Simulation summary

| Compound | Space group | System | Functional | Remark | Result | expt. |
|---|---|---|---|---|---|---|
| Ga5InSb6 | P2, #3 | - | r²SCAN | - | theoretical widest gap near the Fermi level 0.254 eV; theoretical gap between filled and empty levels 0.254 eV | - |
| Al3Co6Ga5 | Pm, #6 | - | GGA-PBEsol | - | theoretical band gap 0.00 eV | - |
| CaPdPtGe2 | P4/nmm | - | PET-MAD-S 1.6 (machine-learned potential) | without LO-TO splitting | highest zone-center phonon 214 cm⁻¹ | - |
| Ir4MgY | F-43m, #216 | neutral Y antisite on the Ir site, 24-atom cell, from the pure elements | GGA-PBEsol | - | formation energy 0.95 eV | - |
| MgO2Zn(001) slab | I41/amd, #141 | 8.5 Å film | PET-OMat-S (machine-learned potential) | - | surface energy 0.69 J/m² | - |
| Na2YInI6 | R3 | neutral Na vacancy (site 1 of 2), 30-atom cell | HSE03 | - | theoretical widest gap near the Fermi level 2.183 eV; theoretical gap between filled and empty levels 0.536 eV; net spin moment of the cell 1 μB; largest spin moment on one atom 0.316 μB | - |
| AlGaSb2(100) slab | Pca21, #29 | 15.0 Å film | HSE06 | - | theoretical band gap 0.69 eV | - |
| Sc2AgGa | Fm-3m | neutral C interstitial, 32-atom cell | HSE06 | - | density of states within about 0.4 eV of the Fermi level 0.452 states/eV per atom | - |
| Ga4Al2P3Sb3 | Pm | B substituting for Ga (next to 1 P and 3 Sb), 1 in 8 | LDA | doubtful: it includes the strain energy of another functional's geometry | substitution energy 1.06 eV | - |
| BaGaHSn(11-20) slab | P3m1, #156 | 9.0 Å film | HSE06 | - | electron affinity 3.15 eV | - |
| CoFe2MnNi8 | P4/mmm, #123 | neutral Ni-site vacancy (site 1 of 3), 48-atom cell | r²SCAN | - | largest spin moment on one atom 3.617 μB | - |
| MgScZr2 | - | (110) film, about 9 Å thick, with Cd for the outermost Mg | GGA-PBEsol | - | mean distance to the nearest neighbour 3.003 Å; height between the outermost atoms 6.801 Å; distance from a replaced site to the nearest atom of the rest of the film 2.996 Å | - |
| tetrataenite (FeNi) | - | - | mBEEF | - | theoretical band gap 0.00 eV | - |
| Mo3ReS6Se2 | Pmm2 | - | LDA | doubtful: a reported test of magnetic order or of stability may not show what is said of it | density of states within about 0.4 eV of the Fermi level 0.293 states/eV per atom | - |
| Cr3Si-type Mo3Sn | - | Lu atom occupying a Sn lattice site, 1 in 8 | r²SCAN | - | density of states within about 0.4 eV of the Fermi level 0.555 states/eV per atom | - |
| Al2CoCu2 | R3m, #160 | Ga atom occupying an Al lattice site (next to 9 Al and 3 Co), 1 in 14 | GGA-PBEsol | - | density of states within about 0.4 eV of the Fermi level 0.636 states/eV per atom; spin polarisation near the Fermi level -30.44 %; net spin moment of the cell 6.159 μB; largest spin moment on one atom 1.007 μB | - |
| Ge2LaMgRh(100) slab | I-4m2, #119 | 6.2 Å film | HSE06 | - | work function 3.65 eV | - |
| Pb6S8SeSn6Te3 | Cm, #8 | - | MS-B86bl | doubtful: it includes the strain energy of another functional's geometry | energy of mixing from Pb3Sn3S4Se2 and Pb3Sn3S4Te2 in the P3m1 structure 3.126 meV/atom | - |
| C2TaTi | P-3m1, #164 | - | GGA-PBEsol | - | density of states within about 0.4 eV of the Fermi level 0.266 states/eV per atom | - |
| orthorhombic O3SnSr(001) slab | Pnma, #62 | 11.4 Å film | GGA-PBEsol | - | ionization energy 6.02 eV | O3SnSr (Pnma): ionisation energy 8.024 eV (film, 11 nm, in situ UPS) |
| Al2V5 | C2/m, #12 | - | PET-OMat-S (machine-learned potential) | without LO-TO splitting | highest zone-center phonon 358 cm⁻¹ | - |
| BaTa2As2O11 | R-3m | Ge substituting for As, 25% Ge | SCAN+rVV10 | doubtful: the cell's symmetry or starting geometry may have kept it from a lower structure | largest spin moment on one atom 0.359 μB | - |
| As2Au4CsRb | F222, #22 | - | revPBE0 | - | theoretical band gap 2.23 eV | - |
| CF2N2Sr2(10-11) slab | P-3m1, #164 | 9.6 Å film | HISS | - | electron affinity 0.86 eV | - |
| NbRu2Al | Fm-3m | W substituting for Nb, 1 in 8 | GGA-PBEsol | - | substitution energy 1.07 eV | - |
| MoWVSe6 | Cm | - | vdW-DF2 | - | density of states within about 0.4 eV of the Fermi level 0.316 states/eV per atom; spin polarisation near the Fermi level -13.11 %; largest spin moment on one atom 0.570 μB | - |
| Fr4O5Te | I4, #79 | vanadium atom occupying a Te lattice site, 1 in 4 | GGA-PBEsol | doubtful: the cell isn't fully relaxed | net spin moment of the cell 1 μB; largest spin moment on one atom 0.243 μB | - |
| CoSc2Si2 | C2/m, #12 | - | LDA | - | density of states within about 0.4 eV of the Fermi level 0.711 states/eV per atom | - |
| Ba4Ca5Se3Te6 | C2, #5 | - | r²SCAN0 | - | theoretical band gap 3.20 eV | - |
| SnTa2V3 | P63/mmc, #194 | Ga atom occupying a Sn lattice site, 25% Ga | HSE06 | - | density of states within about 0.4 eV of the Fermi level 0.803 states/eV per atom | - |
| BrClZr | - | neutral Cl-site vacancy in a sheet, 36-atom cell, from the pure elements | HSE06 | doubtful: it includes the strain energy of another functional's geometry | formation energy 3.99 eV | - |
| CdCs4F12Ni3 | R-3m, #166 | Al atom occupying a Ni lattice site (site 1 of 2), 1 in 6 | r²SCAN | - | net spin moment of the cell 9 μB; largest spin moment on one atom 1.734 μB | - |